{"formula": "In3As2Sb", "sg": "P-3m1, no. 164", "case": "ε = +2.4% along [0001], all other strain components zero", "xc": "r2SCAN", "DOS within ~0.2 eV of E_F [states/eV per atom]": 0.450, "E_strained − E_unstrained [meV atom⁻¹]": 4.119, "tension-positive uniaxial stress [GPa]": 2.214}
{"formula": "Hf3Rh2PdAl3", "sg": "P-62m, no. 189", "case": "under biaxial strain of -3% in the (0001) plane, other dimensions fixed", "xc": "PBEsol", "DOS within ~0.2 eV of E_F [states/eV per atom]": 0.428, "mean in-plane stress σ_∥ (positive = tensile) [GPa]": -12.48}
{"formula": "YCuSi", "sg": "P4/nmm, no. 129", "case": "under 1.5 GPa pressure", "xc": "r2SCAN", "DOS within ~0.2 eV of E_F [states/eV per atom]": 0.327}
{"formula": "Ta7Co", "sg": "Pm-3", "xc": "N12-SX", "DOS within ~0.2 eV of E_F [states/eV per atom]": 0.556}
{"formula": "ordered Sn2Te2.5S0.5", "sg": "C2/m, no. 12", "xc": "PBEsol", "DOS within ~0.2 eV of E_F [states/eV per atom]": 0.391}
{"formula": "SbTe", "sg": "Fm-3m, no. 225", "case": "keeping the AsTe lattice", "xc": "r2SCAN", "DOS within ~0.2 eV of E_F [states/eV per atom]": 0.470, "average Fermi velocity [10⁵ m/s]": 16.01}
{"formula": "Pt2TaS6", "sg": "C2/m, no. 12", "case": "keeping the Zr2TaS6 lattice", "xc": "r²SCAN+rVV10", "DOS within ~0.2 eV of E_F [states/eV per atom]": 0.524}
{"formula": "Fe4CoPd3", "sg": "P4/mmm, no. 123", "xc": "MS1", "DOS within ~0.2 eV of E_F [states/eV per atom]": 0.579, "spin polarisation of the electronic states near the Fermi level [%]": -55.33, "maximum local spin moment [Bohr magnetons]": 3.205}
{"formula": "L12 VPd3", "case": "ε = +4.5% along [001], all other strain components zero", "xc": "r²SCAN+SOC", "remark": "doubtful: the cells may be in different spin or electronic states, so their differences needn't come from the stated change", "DOS within ~0.2 eV of E_F [states/eV per atom]": 1.114, "maximum local spin moment [Bohr magnetons]": 1.752}
{"formula": "MnFe2Pt2Ni5", "sg": "P4mm, no. 99", "xc": "revTPSS", "DOS within ~0.2 eV of E_F [states/eV per atom]": 1.127, "spin polarisation of the electronic states near the Fermi level [%]": -48.64, "maximum local spin moment [Bohr magnetons]": 3.371}
{"formula": "Mg2NiGaO6", "sg": "R3", "case": "-1% biaxial strain in the (0001) plane", "xc": "r2SCAN", "DOS within ~0.2 eV of E_F [states/eV per atom]": 0.516, "spin polarisation of the electronic states near the Fermi level [%]": -96.62, "maximum local spin moment [Bohr magnetons]": 0.169, "E_strained − E_unstrained [meV atom⁻¹]": 2.315, "mean in-plane stress σ_∥ (positive = tensile) [GPa]": -3.369}
{"formula": "Pd2Si", "sg": "P-62m", "case": "-1% biaxial strain in the (10-10) plane", "xc": "PBEsol", "DOS within ~0.2 eV of E_F [states/eV per atom]": 0.202, "E_strained − E_unstrained [meV atom⁻¹]": 1.695, "mean in-plane stress σ_∥ (positive = tensile) [GPa]": -1.994}
{"formula": "MnCu4ZnGaSn", "sg": "P4/mmm, no. 123", "xc": "LDA", "DOS within ~0.2 eV of E_F [states/eV per atom]": 0.346, "spin polarisation of the electronic states near the Fermi level [%]": -22.89, "maximum local spin moment [Bohr magnetons]": 3.184}
{"formula": "Rh2Pd3", "sg": "R-3m", "case": "-0.8% uniaxial strain along [1-100]", "xc": "TPSS", "DOS within ~0.2 eV of E_F [states/eV per atom]": 1.757}
{"formula": "CoAg6", "sg": "R-3m", "xc": "r2SCAN", "DOS within ~0.2 eV of E_F [states/eV per atom]": 0.378, "spin polarisation of the electronic states near the Fermi level [%]": -34.54, "maximum local spin moment [Bohr magnetons]": 2.036}
{"formula": "dicobalt boride (Co2B)", "sg": "I4/mcm, no. 140", "case": "uniaxial strain ε = +0.5% along [110]", "xc": "HSE12s", "remark": "doubtful: the cell isn't fully relaxed", "DOS within ~0.2 eV of E_F [states/eV per atom]": 0.244, "spin polarisation of the electronic states near the Fermi level [%]": -1.31, "maximum local spin moment [Bohr magnetons]": 1.957, "E_strained − E_unstrained [meV atom⁻¹]": 100.3, "tension-positive uniaxial stress [GPa]": -0.644, "experiment": "unstrained Co2B (I4/mcm): ordered moment = 0.81 μB (single crystal, for Co, magnetometry)"}